With r2SCAN+U+rVV10, we obtain for ordered Cs$_{1.5}$Rb$_{0.5}$MnBr$_4$ (P$\bar{3}$m1) a computed direct band gap of 4.15 eV.
With GW (G0W0 from r2SCAN), we obtain for indium(II) telluride (InTe) (P6$_3$/mmc) a computed direct band gap of 1.32 eV, a spectral weight of the quasiparticle peak at the VBM of 0.77, a quasiparticle weight at the conduction band minimum of 0.79, a computed SOC-corrected band gap of 1.16 eV and a computed SOC-corrected minimum direct gap of 1.23 eV. As measured, InTe (P63/mmc) has a band gap of 2.1 eV (film, 1 layer, scanning tunnelling spectroscopy).
With HSE, we obtain for F$_3$FeFr (C2/m) a computed direct band gap of 3.57 eV and a computed SOC-corrected band gap of 3.55 eV.
Calculations on Cu$_2$NpO$_8$Ru (Cmmm) with HSE yield a computed direct band gap of 0.45 eV.
With HSE, we obtain for thallium arsenic selenide (Tl$_3$AsSe$_3$) (R3m) a computed direct band gap of 1.02 eV, a computed SOC-corrected band gap of 0.92 eV and a computed SOC-corrected minimum direct gap of 0.92 eV. Measurements on it find a band gap of 1.3 eV.
Calculations on K$_3$PuSb$_2$Te$_6$ (C2/m) with HSE yield a computed direct band gap of 1.97 eV.
Calculations on Bi$_6$O$_{16}$TiV$_2$ (C2) with HSE yield a computed direct band gap of 3.47 eV, a computed SOC-corrected band gap of 3.39 eV and a computed SOC-corrected minimum direct gap of 3.39 eV.
Calculations on EuGdLiS$_3$ (C2/m) with HSE yield a computed direct band gap of 0.79 eV.
With HSE, we obtain for CrF$_6$Hg$_3$O$_2$ (R$\bar{3}$m) a computed direct band gap of 1.14 eV and a computed SOC-corrected band gap of 1.14 eV.
Calculations on F$_4$In$_2$Zn (P2$_1$/m) with HSE yield a computed direct band gap of 1.49 eV and a computed SOC-corrected band gap of 1.37 eV.
Calculations on Li$_2$MgS$_4$Si (Pmn2$_1$) with HSE yield a computed direct band gap of 4.49 eV and a computed SOC-corrected band gap of 4.49 eV.
Calculations on MgZn2MoN4 (I-42m) with r²SCAN yield a computed direct band gap of 2.02 eV.
Calculations on BaFe$_4$O$_7$Yb (P2$_1$) with HSE yield a computed direct band gap of 2.24 eV.
Calculations on AsMgS$_3$ (C2/m) with r2SCAN+rVV10 yield a computed direct band gap of 2.45 eV.
Calculations on KAsO3 (P212121) with HSE yield a computed direct band gap of 5.46 eV and a computed SOC-corrected band gap of 5.40 eV.
Calculations on BaCuSe$_4$Ta (P2$_1$/m) with HSE yield a computed direct band gap of 1.89 eV, a computed SOC-corrected band gap of 1.71 eV and a computed SOC-corrected minimum direct gap of 1.88 eV.
Calculations on CaHgCdF6 (P42nm) with HSE yield a computed direct band gap of 4.79 eV, a computed SOC-corrected band gap of 4.36 eV and a computed SOC-corrected minimum direct gap of 4.67 eV.
Calculations on LiNaS$_3$U (P2$_1$/m) with HSE yield a computed direct band gap of 2.57 eV.
With r2SCAN+U, we obtain for CoIn$_3$Na$_3$O$_8$ (R$\bar{3}$m) a computed direct band gap of 1.76 eV.
Calculations on Ag$_3$SSe$_3$Ta (R3m) with HSE yield a computed direct band gap of 3.00 eV, a computed SOC-corrected band gap of 2.47 eV and a computed SOC-corrected minimum direct gap of 2.95 eV.
Calculations on AgF$_8$Li$_2$Ru (Cmmm) with r²SCAN yield a computed direct band gap of 0.30 eV.
With HSE, we obtain for C$_{12}$H$_8$CuN$_4$O$_2$ (P$\bar{1}$) a computed direct band gap of 3.30 eV.
With HSE, we obtain for Rb2Cd(SeO3)2 (R-3m) a computed direct band gap of 5.78 eV and a computed SOC-corrected band gap of 5.44 eV. In the lab, Rb2Cd(SeO3)2 (R-3m) shows a band gap of 4.75 eV (powder, UV-vis diffuse reflectance).
Calculations on Cd$_3$MnSe$_4$ (P$\bar{4}$3m) with HSE yield a computed direct band gap of 1.85 eV.